Computed values

| compound | symmetry | expt. | theory | volume [Å³/atom] |
|---|---|---|---|---|
| Sr<sub>2</sub>VN<sub>3</sub> | No. 64 | - | r2SCAN | 16.1 |
| HgAl<sub>2</sub>O<sub>4</sub> | No. 82 | - | r2SCAN | 13.7 |
| Tb2CuB8O16 | P21/c | volume = 9.87 Å³/atom (diffraction) | r2SCAN | 9.8 |
| Ba<sub>4</sub>ONF<sub>2</sub> | No. 10 | - | r2SCAN | 21.9 |
| Rb<sub>3</sub>BiCd<sub>2</sub>O<sub>6</sub> | No. 12 | - | r2SCAN | 16.4 |
| BaAu2GaSn | P4/nmm | - | r2SCAN | 24.6 |
| Rb<sub>3</sub>YNp<sub>2</sub>Te<sub>6</sub> | No. 12 | - | r2SCAN+rVV10 | 38.2 |
| Ce<sub>4</sub>UN<sub>5</sub> | No. 139 | - | r2SCAN | 16.0 |
| Ba<sub>2</sub>CuIn<sub>3</sub> | No. 8 | - | r2SCAN | 30.2 |
| Ca<sub>4</sub>PtZn | No. 15 | - | r2SCAN | 29.9 |
| VCrNi6 | Amm2 | - | r2SCAN | 11.1 |
| Sr<sub>4</sub>MnN<sub>4</sub> | No. 62 | - | r2SCAN | 19.4 |
| TbVO<sub>2</sub>(SeO<sub>3</sub>)<sub>2</sub> | No. 11 | volume = 13.14 Å³/atom (293 K, diffraction) | r2SCAN | 13.1 |
| Zr2Ti2In | I4/mmm | - | r2SCAN | 20.5 |
| Ag<sub>3</sub>SiS<sub>4</sub> | No. 121 | - | r2SCAN | 21.7 |
| NaLa<sub>2</sub>WO<sub>6</sub> | No. 14 | - | r2SCAN+U | 13.7 |
| Tl<sub>2</sub>AgInBr<sub>6</sub> | No. 14 | - | r2SCAN+rVV10 | 30.2 |
| La6Ge3Se14 | P3 | - | r2SCAN+rVV10 | 26.7 |
| LaSc3Al8 | P3m1 | - | r2SCAN | 19.2 |
| RePCl<sub>9</sub> | No. 2 | - | r2SCAN+rVV10 | 24.8 |
| GdMnB4 | Pbam | volume = 9.87 Å³/atom (diffraction) | r2SCAN | 9.8 |
| Hf<sub>4</sub>NiAs | No. 97 | - | r2SCAN | 18.4 |
| Na5CuAs2 | P63/mmc | - | r2SCAN | 23.8 |
| RbAgB<sub>2</sub>Br<sub>8</sub> | No. 148 | - | r2SCAN+rVV10 | 27.1 |
| Mg<sub>3</sub>Pt<sub>2</sub>Si<sub>2</sub> | No. 57 | - | r2SCAN | 17.4 |
| TiW7 | P4/mmm | - | r2SCAN | 15.8 |
| Na<sub>5</sub>LiCl<sub>6</sub> | No. 12 | - | r2SCAN | 21.2 |
| Sc6CoP2 | P-62m | - | r2SCAN | 18.8 |
| ordered LaAg<sub>2</sub>Ga<sub>0.5</sub>Al<sub>1.5</sub> | No. 115 | - | r2SCAN | 21.3 |
| BaIrBi<sub>3</sub> | No. 31 | - | r2SCAN+rVV10 | 30.0 |
| ordered Hf<sub>0.5</sub>Ti<sub>0.5</sub>As<sub>0.5</sub>P<sub>0.5</sub> | No. 164 | - | r2SCAN | 17.5 |
| FeNi<sub>2</sub> | No. 12 | - | r2SCAN | 11.0 |